When HgSe (F-43m) is measured, the formation enthalpy is -10.35 kcal/mol (298 K).
Task: estimate the r²SCAN+rVV10 result for HgSe (Pnma).
Answer: energy of formation -0.21 eV/atom

Task: estimate the r²SCAN result for MgSi2O5 (P2/c, no. 13).
Answer: energy of formation -3.00 eV/atom

Task: estimate the r²SCAN+rVV10 result for Li3O(NO3) (P6_3/mmc, no. 194).
Answer: energy of formation -1.35 eV/atom

Task: estimate the r²SCAN+rVV10 result for SrHgO2 (R-3m, no. 166).
Answer: energy of formation -1.88 eV/atom

Task: estimate the r²SCAN result for GePS (P2221).
Answer: energy of formation -0.23 eV/atom

Q: What does r²SCAN give for Co4N (Pm-3m, no. 221)?
A: The energy of formation is 0.09 eV/atom.

Q: What does r²SCAN give for BaLa4Si3O13 (P-6, no. 174)?
A: The energy of formation is -3.54 eV/atom.

Q: What does r²SCAN give for Ba6Mg11F34 (P-1, no. 2)?
A: The energy of formation is -3.97 eV/atom.

Task: estimate the r²SCAN result for Li2MgNb4O8 (R-3m).
Answer: energy of formation -2.63 eV/atom

Task: estimate the r²SCAN result for Mg7Mn3V3O13 (R3, no. 146).
Answer: energy of formation -2.54 eV/atom

Task: estimate the r²SCAN+U result for TiNb2V2O6 (Cmcm, no. 63).
Answer: energy of formation -2.48 eV/atom

Task: estimate the r²SCAN+U result for VO2F (Pmm2, no. 25).
Answer: energy of formation -2.41 eV/atom

Q: What does r²SCAN give for Zr6MoCl12 (R-3)?
A: The energy of formation is -1.71 eV/atom.

Q: What does r²SCAN give for MgBe3Te4 (I-42m, no. 121)?
A: The energy of formation is -0.56 eV/atom.

In experiments on WO2 (P21/c), the formation enthalpy is -589.6 kJ/mol (298 K, Kubaschewski thermochemical tables).
Task: estimate the HSE result for WO2 (I4/m, no. 87) (spin-unpolarized).
Answer: energy of formation -1.82 eV/atom

Task: estimate the r²SCAN result for SnBrF (P21/c).
Answer: energy of formation -1.64 eV/atom

Task: estimate the r²SCAN+rVV10 result for PbSnO3 (R3c, no. 161).
Answer: energy of formation -1.65 eV/atom

Q: What does r²SCAN give for NaSnSi2As3 (P63)?
A: The energy of formation is -0.09 eV/atom.

Q: What does r²SCAN give for LiNiGa (P-3m1)?
A: The energy of formation is -0.34 eV/atom.

Task: estimate the r²SCAN+U result for low-temperature 2H-BaMnO3.
Answer: energy of formation -2.54 eV/atom

Q: What does optB86b-vdW give for LaBi2Te4I (P3m1, no. 156)?
A: The energy of formation is -0.64 eV/atom.

Q: What does r²SCAN+rVV10 give for K2RuOsO6 (R3, no. 146)?
A: The energy of formation is -1.44 eV/atom.

Q: What does r²SCAN give for Ca5V3O13 (P6_3/m, no. 176)?
A: The energy of formation is -3.02 eV/atom.

Task: estimate the r²SCAN+rVV10 result for BiSb (R-3m, no. 166).
Answer: energy of formation 0.01 eV/atom

Q: What does r²SCAN+rVV10 give for ordered RbBr0.5Cl2.5 (Pmc2_1, no. 26)?
A: The energy of formation is -1.30 eV/atom.

In experiments on NiP2 (C2/c), the formation enthalpy is -40 kcal/mol (298 K).
Task: estimate the r²SCAN result for cubic NiP2 (Pa-3).
Answer: energy of formation -0.43 eV/atom

Q: What does rev-vdW-DF2 give for Cs4Ba3Bi(CO3)4SeF3 (Pm)?
A: The energy of formation is -2.21 eV/atom.

Q: What does r²SCAN+rVV10 give for PbAl9P9Te2S36 (P1, no. 1)?
A: The energy of formation is -0.65 eV/atom.

Task: estimate the r²SCANh result for Pb4TiSn2TeO13 (P21).
Answer: energy of formation -1.75 eV/atom

Q: What does r²SCAN give for ThCr2Si2-type BaRu2As2 (I4/mmm, no. 139)?
A: The energy of formation is -0.81 eV/atom.

In experiments on BN (F-43m), the formation enthalpy is -266.1 kJ/mol (cubic (c-BN), 298 K).
Task: estimate the r²SCAN result for c-BN.
Answer: energy of formation -1.30 eV/atom

Q: What does r²SCAN+rVV10 give for Li4C3 (C2/m, no. 12)?
A: The energy of formation is -0.09 eV/atom.